Relaxed structures from a DFT study of interstitial Au in CeO2 (Fm-3m)

They can include metastable forms and reference structures, such as a clean host or a free molecule. Learned potentials proposed many of the starting structures, and made any amorphous part.

A periodic cell (AuCe20O40, net moment 1 μB), relaxed in HSE06:
61
Lattice="-2.7188 5.4377 8.1565 8.1565 5.4377 2.7188 -8.1565 5.4377 -2.7188" pbc="T T T"
O -6.82 6.799 -1.393
O -4.12 6.794 -1.353
O -4.096 4.068 -1.329
Ce -2.721 2.718 -0.014
Ce -5.441 5.462 0.032
Ce -2.714 8.156 -0.01
O -1.354 4.062 1.294
O 1.337 4.075 1.324
O -6.719 6.763 1.322
O -4.068 4.08 1.356
O 4.037 4.08 1.365
O -4.028 6.809 1.367
O -1.332 6.796 1.367
O 1.373 6.807 1.413
O 4.061 6.806 1.389
O -4.028 9.504 1.366
O -1.331 9.516 1.368
O 1.373 9.505 1.412
Ce 0.001 2.719 2.544
Ce -2.687 5.417 2.715
Au -8.166 8.153 2.717
Ce -5.258 8.156 2.723
Ce -0.016 8.155 2.71
Ce -2.687 10.895 2.715
Ce 2.715 5.412 2.751
O 1.437 4.109 4.04
O -1.354 4.151 3.971
O 6.802 6.812 4.011
O -4.153 12.193 4.042
O -1.355 12.159 3.971
O -4.034 6.814 4.056
O -1.338 6.825 4.09
O 1.362 6.816 4.104
O 4.088 6.795 4.075
O -6.735 9.549 4.117
O -4.033 9.497 4.056
O -1.338 9.485 4.09
O 1.361 9.493 4.104
O -9.526 9.595 4.159
Ce 0 5.606 5.443
Ce -2.736 8.155 5.449
Ce 2.743 8.156 5.423
Ce 0 10.702 5.442
Ce -5.468 10.855 5.427
Ce -2.874 13.594 5.424
O -4.093 6.802 6.761
O -1.368 6.827 6.78
O 1.323 6.822 6.802
O -4.093 9.509 6.761
O -1.368 9.485 6.779
O 1.324 9.491 6.801
O 4.003 9.556 6.762
O -4.162 12.202 6.828
O 1.42 12.203 6.838
O -1.372 12.155 6.88
Ce -2.724 10.898 8.122
Ce 2.689 10.895 8.146
Ce 0.005 8.156 8.175
Ce -0.011 13.593 8.33
O 3.995 9.547 9.546
Ce 5.433 10.852 10.841

A periodic cell (AuCe20O40, charge +5), relaxed in DD-RSH-CAM with forces of up to 0.11 eV/Å left:
61
Lattice="-2.7188 5.4377 8.1565 8.1565 5.4377 2.7188 -8.1565 5.4377 -2.7188" pbc="T T T"
O -6.807 6.808 -1.495
O -4.061 6.832 -1.335
Ce -2.735 2.715 -0.003
Ce -5.412 5.428 -0.007
Ce -2.735 8.153 -0.003
Ce -0.053 5.378 0.064
O -6.644 6.562 1.187
O -4.075 4.062 1.326
O -1.359 6.748 1.342
O 1.319 6.79 1.322
O -1.409 9.473 1.33
O -1.34 4.052 1.401
O 1.367 4.077 1.391
O 4.044 4.119 1.371
O -3.969 6.791 1.412
O -4.116 9.524 1.352
O -6.929 9.136 1.474
O 1.337 9.496 1.489
Ce 0.079 2.599 2.471
Ce 2.739 5.49 2.648
Ce -2.799 10.809 2.646
Ce -2.746 5.439 2.668
Ce 8.098 5.438 2.72
Ce -5.22 8.081 2.681
Ce -0.078 8.093 2.695
Au -8.172 8.152 2.716
O -7.137 9.386 3.924
O -1.444 6.765 4.045
O 4.044 6.784 4.036
O -1.433 9.525 4.039
O 1.324 6.642 4.062
O -4.155 6.78 4.111
O 1.308 9.3 4.146
O -4.191 9.511 4.082
O -3.998 12.231 4.07
O 6.729 6.764 4.151
O -9.701 9.743 4.244
O -1.051 12.357 4.227
O -1.226 3.945 4.389
Ce 2.752 8.109 5.399
Ce 0.062 10.588 5.358
Ce -0.094 5.717 5.512
Ce -2.784 8.195 5.471
Ce -5.391 10.934 5.505
Ce -2.969 13.662 5.47
O 1.194 12.36 6.481
O -1.34 7.004 6.724
O -6.761 9.541 6.718
O -1.26 12.607 6.677
O -4.114 6.805 6.824
O 1.4 6.78 6.831
O -4.077 9.521 6.832
O 1.412 9.54 6.824
O 4.122 9.525 6.758
O -1.357 9.663 6.808
O -4.073 12.218 6.798
Ce 0.046 8.212 8.174
Ce 2.713 10.865 8.201
Ce -0.111 13.706 8.399
O 3.936 9.514 9.457
O 1.307 12.252 9.468

A periodic cell (AuCe20O40, charge +4, net moment 1 μB), relaxed in DD-RSH-CAM:
61
Lattice="-2.7188 5.4377 8.1565 8.1565 5.4377 2.7188 -8.1565 5.4377 -2.7188" pbc="T T T"
O -6.807 6.805 -1.454
O -4.05 6.827 -1.334
Ce -2.719 2.718 -0.003
Ce -5.401 5.426 0.012
Ce -0.027 5.402 0.038
Ce -2.719 8.156 -0.003
O -4.05 4.059 1.341
O -1.313 4.056 1.34
O -6.613 6.572 1.274
O -1.341 6.75 1.349
O 1.334 6.787 1.332
O -1.388 9.484 1.329
O 1.385 4.086 1.381
O 4.059 4.125 1.364
O -3.965 6.791 1.399
O 4.032 6.817 1.374
O -4.11 9.51 1.362
O 1.369 9.506 1.447
O -6.964 9.192 1.465
Ce 0.059 2.646 2.474
Ce -2.707 5.434 2.7
Ce 2.746 5.471 2.675
Ce -5.23 8.04 2.71
Ce -0.05 8.125 2.691
Au -8.158 8.157 2.715
Ce -2.778 10.817 2.655
O -7.086 9.33 3.948
O -1.405 9.582 4.048
O 1.347 6.661 4.062
O -4.045 6.785 4.093
O 4.062 6.768 4.059
O 6.741 6.773 4.129
O -1.38 6.863 4.061
O 1.338 9.331 4.124
O -4.169 9.514 4.079
O -3.988 12.235 4.072
O -1.399 4.138 4.168
O -9.701 9.74 4.158
O -1.071 12.419 4.202
Ce 2.756 8.099 5.407
Ce 0.099 10.627 5.392
Ce -2.928 13.708 5.443
Ce -0.097 5.685 5.479
Ce -2.755 8.213 5.463
Ce -5.378 10.932 5.496
O -1.337 6.981 6.746
O -6.741 9.538 6.74
O 1.401 12.171 6.703
O -1.193 12.557 6.685
O 1.405 6.729 6.822
O -4.106 6.815 6.809
O 1.381 9.446 6.808
O -4.061 9.543 6.811
O 4.047 9.527 6.776
O -1.346 9.651 6.808
O -4.047 12.238 6.789
Ce 0.051 8.187 8.179
Ce 2.706 10.88 8.167
Ce -0.058 13.664 8.394
O 3.964 9.52 9.471
Ce 5.401 10.886 10.857

A periodic cell (AuCe20O40, charge +3), relaxed in DD-RSH-CAM with forces of up to 0.12 eV/Å left:
61
Lattice="-2.7188 5.4377 8.1565 8.1565 5.4377 2.7188 -8.1565 5.4377 -2.7188" pbc="T T T"
O -6.822 6.804 -1.417
O -4.056 6.816 -1.348
Ce -2.718 2.717 -0.002
Ce -5.403 5.424 0.023
Ce -0.021 5.425 0.02
Ce -2.72 8.155 -0.003
O -4.054 4.051 1.34
O -1.298 4.052 1.289
O -6.618 6.558 1.338
O -1.343 6.766 1.344
O 1.335 6.788 1.329
O -1.382 9.495 1.342
O 1.384 4.086 1.383
O 4.062 4.108 1.369
O -4.002 6.811 1.365
O 4.017 6.823 1.424
O -4.123 9.502 1.377
O 1.385 9.508 1.411
O -7.017 9.23 1.457
Ce 0.023 2.686 2.479
Ce -2.7 5.433 2.709
Ce 2.74 5.449 2.693
Ce -5.25 8.001 2.747
Ce -0.037 8.148 2.685
Au -8.156 8.156 2.716
Ce -2.779 10.819 2.664
O -1.523 4.285 4.048
O -7.043 9.256 3.967
O 1.354 6.656 4.051
O -3.975 6.809 4.078
O 4.062 6.755 4.075
O 6.74 6.781 4.121
O -1.328 6.953 4.086
O 1.347 9.341 4.106
O -4.165 9.514 4.079
O -1.392 9.638 4.064
O -9.695 9.753 4.093
O -3.992 12.235 4.071
O -1.114 12.493 4.184
Ce -0.129 5.661 5.439
Ce 2.74 8.073 5.406
Ce 0.128 10.65 5.431
Ce -2.908 13.749 5.404
Ce -2.739 8.239 5.463
Ce -5.377 10.93 5.487
O -6.738 9.53 6.749
O -1.14 12.519 6.693
O 1.393 6.673 6.805
O -4.101 6.822 6.811
O -1.346 6.97 6.764
O 1.329 9.358 6.783
O 3.974 9.503 6.792
O -4.062 9.555 6.795
O -1.354 9.656 6.819
O 1.523 12.026 6.822
O -4.034 12.248 6.773
Ce 0.038 8.163 8.184
Ce 2.701 10.879 8.162
Ce -0.023 13.627 8.391
O 4.002 9.499 9.506
Ce 5.404 10.887 10.847

A periodic cell (AuCe20O40, charge +2, net moment 1 μB), relaxed in DD-RSH-CAM:
61
Lattice="-2.7188 5.4377 8.1565 8.1565 5.4377 2.7188 -8.1565 5.4377 -2.7188" pbc="T T T"
O -6.824 6.804 -1.418
O -4.102 6.793 -1.34
Ce -2.719 2.718 -0.003
Ce -5.429 5.449 0.021
Ce -2.718 8.156 -0.003
O -4.074 4.065 1.347
O -1.348 4.06 1.331
O 1.35 4.077 1.266
O -6.651 6.748 1.302
O -1.324 6.79 1.328
O -1.336 9.519 1.335
O 4.043 4.083 1.385
O -3.995 6.796 1.368
O 1.369 6.796 1.447
O 4.067 6.814 1.381
O -4.011 9.5 1.403
O 1.386 9.508 1.412
Ce 0.048 2.748 2.512
Ce -2.678 5.424 2.712
Ce 2.708 5.41 2.739
Ce -5.247 8.097 2.692
Au -8.156 8.156 2.716
Ce -0.026 8.173 2.7
Ce -2.727 10.871 2.687
O 1.415 4.079 3.947
O -6.958 9.354 3.931
O -1.395 9.592 4.044
O -1.376 4.21 4.056
O -4.052 6.8 4.07
O 1.337 6.813 4.125
O 4.064 6.772 4.076
O 6.768 6.798 4.119
O -1.362 6.893 4.058
O -4.136 9.515 4.091
O 1.342 9.476 4.117
O -9.661 9.564 4.129
O -4.019 12.234 4.06
O -1.198 12.395 4.22
Ce -0.041 5.637 5.405
Ce 2.75 8.13 5.416
Ce -2.749 8.181 5.454
Ce 0.041 10.674 5.465
Ce -5.429 10.879 5.464
Ce -2.91 13.652 5.459
O -1.337 9.499 6.745
O -4.145 12.248 6.748
O 1.395 6.719 6.825
O -4.082 6.809 6.804
O -1.342 6.836 6.753
O 1.362 9.418 6.811
O -6.767 9.513 6.75
O -4.064 9.539 6.794
O 4.053 9.512 6.799
O 1.376 12.101 6.814
O -1.415 12.232 6.922
Ce -2.708 10.903 8.13
Ce 0.027 8.138 8.169
Ce 2.679 10.886 8.157
Ce -0.049 13.563 8.358
O 3.996 9.515 9.501
Ce 5.429 10.861 10.848

A periodic cell (AuCe20O40, charge +1), relaxed in DD-RSH-CAM with forces of up to 0.13 eV/Å left:
61
Lattice="-2.7188 5.4377 8.1565 8.1565 5.4377 2.7188 -8.1565 5.4377 -2.7188" pbc="T T T"
O -6.812 6.802 -1.407
O -4.1 6.79 -1.355
O -4.086 4.059 -1.319
Ce -2.716 2.718 -0.001
Ce -5.44 5.464 0.032
Ce -2.72 8.155 -0.003
O -1.348 4.061 1.313
O 1.344 4.072 1.31
O -6.741 6.754 1.31
O -1.339 6.79 1.35
O -1.338 9.521 1.349
O -4.07 4.083 1.377
O 4.055 4.083 1.366
O -4.035 6.812 1.367
O 1.376 6.803 1.405
O 4.069 6.812 1.4
O -4.032 9.5 1.367
O 1.376 9.509 1.402
Ce 0.007 2.718 2.53
Ce -2.682 5.408 2.72
Au -8.161 8.159 2.715
Ce -5.255 8.155 2.719
Ce -0.017 8.157 2.697
Ce -2.684 10.903 2.721
Ce 2.716 5.407 2.752
O -1.403 4.118 4.02
O 1.418 4.115 4.027
O 6.806 6.812 4.034
O -1.404 12.194 4.022
O -4.033 6.801 4.058
O -1.337 6.822 4.076
O 1.358 6.82 4.099
O 4.084 6.791 4.096
O -4.036 9.508 4.06
O -1.338 9.492 4.076
O 1.357 9.49 4.098
O -9.574 9.554 4.124
O -6.754 9.556 4.126
O -4.124 12.239 4.091
Ce 0 5.614 5.434
Ce -2.738 8.157 5.45
Ce 2.738 8.158 5.418
Ce 0 10.701 5.435
Ce -5.475 10.844 5.431
Ce -2.908 13.592 5.431
O -4.085 6.791 6.773
O -1.356 6.821 6.77
O 1.337 6.823 6.792
O -4.084 9.522 6.774
O -1.358 9.49 6.771
O 1.337 9.493 6.793
O 4.034 9.508 6.811
O -4.123 12.249 6.783
O -1.411 12.192 6.842
O 1.407 12.197 6.848
Ce -2.714 10.905 8.118
Ce 0.017 8.157 8.172
Ce 2.684 10.903 8.15
Ce -0.005 13.592 8.34
O 4.033 9.499 9.503
Ce 5.441 10.847 10.837

A periodic cell (AuCe20O40, net moment 1 μB), relaxed in DD-RSH-CAM:
61
Lattice="-2.7188 5.4377 8.1565 8.1565 5.4377 2.7188 -8.1565 5.4377 -2.7188" pbc="T T T"
O -6.743 6.74 -1.452
O -4.068 6.793 -1.356
O -4.083 4.065 -1.31
Ce -2.715 2.718 0.001
Ce -5.438 5.457 0.026
Ce -2.702 8.155 -0.01
O -1.416 4.122 1.268
O 1.413 4.134 1.265
O -1.325 6.802 1.342
O -1.325 9.509 1.342
O -4.1 4.081 1.386
O 4.088 4.08 1.364
O -6.684 6.713 1.378
O -4.015 6.815 1.354
O 1.378 6.813 1.41
O 4.073 6.808 1.408
O -4.013 9.497 1.354
O 1.378 9.498 1.409
Ce 0.005 2.718 2.55
Ce -2.689 5.415 2.709
Ce 2.719 5.417 2.745
Au -8.155 8.157 2.705
Ce -5.255 8.156 2.714
Ce -0.013 8.156 2.698
Ce -2.689 10.897 2.709
O -4.041 6.797 4.047
O 6.74 6.751 3.986
O -4.041 9.514 4.048
O -1.464 4.162 4.086
O 1.474 4.159 4.096
O -1.343 6.826 4.064
O 1.342 6.825 4.098
O 4.056 6.794 4.106
O -1.343 9.486 4.063
O 1.341 9.485 4.098
O -9.552 9.55 4.148
O -1.465 12.149 4.088
O -4.144 12.243 4.089
O -6.755 9.551 4.156
Ce -0.009 5.613 5.434
Ce -2.741 8.156 5.438
Ce 2.72 8.156 5.418
Ce -0.01 10.7 5.434
Ce -5.473 10.846 5.431
Ce -2.9 13.593 5.422
O -4.086 6.793 6.749
O -1.369 6.823 6.748
O -4.086 9.518 6.748
O -1.37 9.488 6.749
O 1.325 6.818 6.795
O 1.325 9.496 6.795
O 4.012 9.506 6.809
O -4.102 12.244 6.78
O -1.395 12.197 6.867
O 1.402 12.202 6.877
Ce -2.708 5.415 8.123
Ce -2.708 10.896 8.123
Ce 0.012 8.156 8.175
Ce 2.684 10.903 8.15
Ce -0.004 13.593 8.333
O 4.054 9.505 9.499

A periodic cell (AuCe20O40, charge -1), relaxed in DD-RSH-CAM with forces of up to 0.18 eV/Å left:
61
Lattice="-2.7188 5.4377 8.1565 8.1565 5.4377 2.7188 -8.1565 5.4377 -2.7188" pbc="T T T"
O -6.826 6.811 -1.422
O -4.101 6.792 -1.362
O -4.079 4.049 -1.317
Ce -2.719 2.718 -0.004
Ce -5.433 5.442 0.013
Ce -2.72 8.156 -0.002
O -6.681 6.687 1.235
O -1.36 4.048 1.312
O 1.331 4.064 1.295
O -4.077 4.082 1.381
O 4.054 4.08 1.357
O -4.034 6.825 1.357
O -1.336 6.792 1.355
O 1.388 6.811 1.418
O 4.078 6.823 1.4
O -4.032 9.488 1.356
O -1.335 9.519 1.356
O 1.388 9.501 1.417
Ce 0.001 2.718 2.59
Ce -2.702 5.433 2.713
Ce 2.722 5.431 2.732
Au -8.16 8.158 2.716
Ce -5.313 8.155 2.717
Ce 0.006 8.156 2.717
Ce -2.703 10.878 2.713
O -1.482 4.185 3.958
O 1.479 4.18 3.952
O -4.017 6.809 4.047
O 6.797 6.824 4.029
O -4.018 9.501 4.047
O -1.482 12.13 3.957
O -1.318 6.831 4.084
O 1.352 6.827 4.116
O 4.079 6.794 4.099
O -1.318 9.483 4.083
O 1.352 9.48 4.116
O -4.139 12.247 4.104
O -9.633 9.621 4.199
O -6.675 9.621 4.192
Ce 0 5.551 5.435
Ce -2.718 8.156 5.427
Ce 2.718 8.155 5.441
Ce 0 10.763 5.434
Ce -5.454 10.868 5.438
Ce -2.846 13.594 5.434
O -4.079 6.793 6.771
O -1.351 6.829 6.753
O 1.319 6.83 6.787
O -4.079 9.52 6.77
O -1.352 9.481 6.753
O 1.319 9.483 6.786
O 4.017 9.5 6.824
O -4.122 12.263 6.794
O -1.475 12.128 6.918
O 1.484 12.129 6.909
Ce -2.722 5.432 8.137
Ce -2.721 10.878 8.137
Ce -0.007 8.156 8.153
Ce 2.702 10.881 8.157
Ce 0.001 13.593 8.28
O 4.033 9.487 9.512

A periodic cell (AuCe20O40, net moment 1 μB), relaxed in HSE06 with forces of up to 0.13 eV/Å left:
61
Lattice="-2.7188 5.4377 8.1565 8.1565 5.4377 2.7188 -8.1565 5.4377 -2.7188" pbc="T T T"
O -6.756 6.748 -1.44
O -4.074 6.795 -1.351
O -4.087 4.069 -1.31
Ce -2.711 2.718 -0.002
Ce -5.435 5.454 0.031
Ce -2.708 8.156 0
O -1.398 4.115 1.269
O 1.401 4.126 1.277
O -1.326 6.802 1.342
O -1.325 9.509 1.342
O -4.089 4.076 1.385
O 4.083 4.078 1.369
O -6.69 6.716 1.369
O -4.016 6.812 1.362
O 1.374 6.811 1.405
O 4.069 6.804 1.409
O -4.015 9.501 1.362
O 1.375 9.501 1.404
Ce 0.013 2.718 2.559
Ce -2.69 5.418 2.709
Ce 2.722 5.42 2.749
Au -8.157 8.156 2.701
Ce -5.267 8.156 2.716
Ce -0.014 8.156 2.699
Ce -2.69 10.894 2.709
O 6.759 6.759 3.987
O -1.447 4.162 4.065
O 1.468 4.156 4.086
O -4.047 6.801 4.052
O -1.344 6.827 4.067
O 1.344 6.826 4.098
O 4.067 6.798 4.104
O -9.559 9.547 4.136
O -4.047 9.51 4.053
O -1.344 9.485 4.066
O 1.344 9.484 4.098
O -1.448 12.148 4.067
O -4.137 12.242 4.085
O -6.761 9.551 4.155
Ce -0.008 5.608 5.435
Ce -2.739 8.156 5.44
Ce 2.725 8.156 5.42
Ce -0.009 10.704 5.435
Ce -5.471 10.85 5.432
Ce -2.897 13.593 5.412
O -4.086 9.517 6.75
O -4.086 6.794 6.75
O -1.366 6.822 6.759
O 1.328 6.818 6.797
O -1.366 9.489 6.758
O 1.329 9.496 6.796
O 4.02 9.507 6.805
O -4.11 12.247 6.776
O -1.403 12.2 6.855
O 1.395 12.202 6.876
Ce -2.712 10.895 8.123
Ce 0.014 8.156 8.18
Ce 2.685 10.899 8.151
Ce -0.009 13.593 8.331
O 4.047 9.502 9.494
Ce 5.445 10.853 10.842

A periodic cell (AuCe20O40, charge -1), relaxed in HSE06:
61
Lattice="-2.7188 5.4377 8.1565 8.1565 5.4377 2.7188 -8.1565 5.4377 -2.7188" pbc="T T T"
O -6.811 6.806 -1.413
O -4.102 6.799 -1.355
O -4.085 4.061 -1.31
Ce -2.719 2.718 -0.003
Ce -5.435 5.446 0.021
Ce -2.719 8.156 -0.002
O -1.352 4.061 1.304
O 1.346 4.068 1.304
O -6.699 6.711 1.265
O -1.335 6.799 1.348
O -1.335 9.512 1.349
O -4.07 4.075 1.381
O 4.054 4.073 1.364
O -4.026 6.812 1.364
O 1.373 6.806 1.409
O 4.071 6.811 1.409
O -4.025 9.5 1.364
O 1.373 9.506 1.408
Ce 0.009 2.718 2.578
Ce -2.695 5.428 2.713
Ce 2.721 5.427 2.74
Au -8.158 8.157 2.716
Ce -5.3 8.155 2.724
Ce -0.003 8.156 2.71
Ce -2.695 10.884 2.714
O -1.452 4.161 3.977
O 1.459 4.158 3.983
O 6.805 6.811 4.022
O -1.451 12.151 3.977
O -4.026 6.805 4.061
O -1.33 6.828 4.076
O 1.359 6.826 4.105
O 4.086 6.8 4.1
O -4.027 9.505 4.062
O -1.33 9.485 4.076
O 1.359 9.483 4.105
O -4.13 12.243 4.089
O -9.615 9.599 4.167
O -6.706 9.599 4.174
Ce 0 5.568 5.435
Ce -2.725 8.156 5.437
Ce 2.725 8.156 5.432
Ce 0 10.744 5.434
Ce -5.461 10.864 5.437
Ce -2.857 13.594 5.426
O -4.086 6.8 6.77
O -1.358 6.827 6.765
O 1.33 6.828 6.794
O -4.086 9.512 6.77
O -1.359 9.484 6.765
O 1.33 9.485 6.793
O 4.026 9.505 6.808
O -4.131 12.25 6.787
O -1.457 12.151 6.887
O 1.453 12.152 6.893
Ce -2.721 10.884 8.13
Ce 0.003 8.156 8.16
Ce 2.695 10.884 8.156
Ce -0.008 13.593 8.292
O 4.026 9.5 9.505
Ce 5.435 10.865 10.849

A periodic cell (AuCe20O40, charge -1), relaxed in HSE06 with forces of up to 0.13 eV/Å left:
61
Lattice="-2.7188 5.4377 8.1565 8.1565 5.4377 2.7188 -8.1565 5.4377 -2.7188" pbc="T T T"
O -6.765 6.766 -1.448
O -4.088 6.806 -1.35
O -4.04 4.112 -1.272
Ce -2.719 2.718 -0.004
Ce -5.44 5.453 0.023
Ce -2.719 8.156 -0.001
O -1.398 4.112 1.266
O 1.392 4.108 1.269
O -6.7 6.718 1.336
O -1.349 6.806 1.343
O -1.349 9.506 1.343
O -4.09 4.076 1.402
O 4.069 4.067 1.369
O -4.027 6.81 1.364
O 1.327 6.767 1.444
O 4.116 6.761 1.447
O -4.026 9.502 1.364
O 1.328 9.545 1.443
Ce 0.009 2.718 2.557
Ce -2.692 5.42 2.71
Ce 2.716 5.421 2.742
Au -8.157 8.156 2.716
Ce -5.269 8.156 2.721
Ce -0.011 8.155 2.7
Ce -2.692 10.891 2.71
O -1.447 4.159 4.032
O 6.759 6.762 3.985
O -1.446 12.151 4.033
O 1.457 4.154 4.053
O -4.028 6.804 4.055
O -1.335 6.823 4.066
O 1.355 6.827 4.113
O 4.067 6.799 4.121
O -4.029 9.507 4.056
O -1.335 9.488 4.066
O 1.354 9.482 4.113
O -9.613 9.593 4.097
O -6.711 9.599 4.116
O -4.128 12.243 4.095
Ce 0 5.602 5.435
Ce -2.724 8.156 5.437
Ce 2.724 8.156 5.431
Ce 0 10.709 5.434
Ce -5.464 10.855 5.44
Ce -2.885 13.593 5.429
O -4.066 6.798 6.749
O -4.066 9.513 6.749
O -1.354 6.829 6.756
O 1.336 6.825 6.804
O -1.354 9.483 6.756
O 1.336 9.489 6.804
O 4.028 9.506 6.815
O -4.13 12.248 6.786
O -1.456 12.157 6.817
O 1.447 12.154 6.836
Ce -2.715 10.89 8.128
Ce 0.01 8.156 8.17
Ce 2.692 10.894 8.159
Ce -0.008 13.593 8.312
O 4.027 9.501 9.505
Ce 5.441 10.859 10.847

A periodic cell (AuCe20O40, net moment 1 μB), relaxed in DD-RSH-CAM with forces of up to 0.12 eV/Å left:
61
Lattice="-2.7188 5.4377 8.1565 8.1565 5.4377 2.7188 -8.1565 5.4377 -2.7188" pbc="T T T"
O -6.825 6.797 -1.397
O -4.124 6.795 -1.356
O -4.09 4.068 -1.338
Ce -2.722 2.718 -0.022
Ce -5.441 5.463 0.031
Ce -2.717 8.156 -0.002
O -4.07 4.079 1.347
O -1.363 4.061 1.291
O 1.332 4.077 1.321
O -6.715 6.762 1.314
O 4.032 4.079 1.363
O -4.027 6.805 1.361
O -1.329 6.793 1.379
O 1.373 6.805 1.423
O 4.066 6.806 1.381
O -4.026 9.507 1.361
O -1.329 9.518 1.379
O 1.373 9.506 1.422
Ce -0.007 2.718 2.531
Ce -2.688 5.416 2.718
Au -8.164 8.154 2.716
Ce -5.253 8.156 2.719
Ce -0.015 8.155 2.716
Ce -2.688 10.896 2.718
Ce 2.716 5.412 2.75
O 1.442 4.11 4.032
O -1.338 4.156 3.962
O 6.794 6.813 4.009
O -4.17 12.179 4.02
O -1.339 12.153 3.963
O -4.025 6.812 4.055
O -1.336 6.825 4.094
O 1.361 6.814 4.11
O 4.086 6.796 4.067
O -4.025 9.499 4.056
O -1.335 9.485 4.093
O 1.36 9.496 4.11
O -6.723 9.553 4.111
O -9.505 9.597 4.18
Ce -0.002 5.61 5.445
Ce -2.737 8.156 5.447
Ce 2.737 8.156 5.422
Ce -0.003 10.7 5.444
Ce -5.465 10.852 5.424
Ce -2.888 13.593 5.43
O 3.986 9.57 6.739
O -4.091 6.802 6.759
O -1.371 6.826 6.778
O 1.313 6.823 6.805
O -4.09 9.51 6.759
O -1.372 9.486 6.778
O 1.313 9.49 6.805
O 1.432 12.2 6.833
O -4.17 12.192 6.854
O -1.35 12.152 6.9
Ce -2.725 10.897 8.122
Ce 2.692 10.897 8.143
Ce 0 8.156 8.174
Ce -0.01 13.593 8.338
O 3.987 9.558 9.572
Ce 5.432 10.852 10.841

A periodic cell (AuCe20O40, charge -1), relaxed in DD-RSH-CAM with forces of up to 0.10 eV/Å left:
61
Lattice="-2.7188 5.4377 8.1565 8.1565 5.4377 2.7188 -8.1565 5.4377 -2.7188" pbc="T T T"
O -6.75 6.751 -1.466
O -4.081 6.806 -1.351
O -4.022 4.127 -1.262
Ce -2.718 2.718 -0.002
Ce -5.448 5.457 0.023
Ce -2.719 8.156 -0.004
O -1.414 4.128 1.256
O 1.407 4.123 1.251
O -1.357 6.807 1.345
O -1.357 9.504 1.345
O -4.097 4.077 1.408
O 4.076 4.067 1.369
O -6.711 6.714 1.351
O -4.034 6.813 1.36
O -4.032 9.5 1.36
O 4.134 6.746 1.456
O 1.312 6.75 1.462
O 1.313 9.562 1.461
Ce 0.003 2.718 2.545
Ce -2.689 5.415 2.71
Ce 2.709 5.417 2.741
Au -8.157 8.156 2.716
Ce -5.259 8.156 2.717
Ce -0.011 8.156 2.695
Ce -2.689 10.897 2.71
O 6.742 6.745 3.975
O -4.022 6.804 4.048
O -4.023 9.507 4.049
O -1.454 4.16 4.055
O 1.447 4.158 4.069
O -1.332 6.824 4.062
O 1.354 6.831 4.122
O 4.059 6.798 4.127
O -1.332 9.487 4.061
O 1.353 9.478 4.122
O -9.602 9.596 4.08
O -6.702 9.599 4.094
O -4.134 12.241 4.102
O -1.454 12.151 4.057
Ce 0 5.609 5.435
Ce -2.723 8.155 5.437
Ce 2.724 8.156 5.433
Ce -0.001 10.703 5.434
Ce -5.467 10.854 5.441
Ce -2.899 13.593 5.433
O -4.06 6.797 6.742
O -1.353 6.832 6.747
O -4.059 9.514 6.742
O -1.354 9.479 6.748
O 1.332 6.825 6.808
O 1.332 9.489 6.807
O 4.023 9.507 6.822
O -4.123 12.25 6.791
O -1.446 12.152 6.8
O 1.455 12.153 6.815
Ce -2.709 10.895 8.128
Ce -2.708 16.291 8.128
Ce 0.012 8.156 8.174
Ce 2.689 10.895 8.159
Ce -0.005 13.593 8.325
O 4.034 9.499 9.51
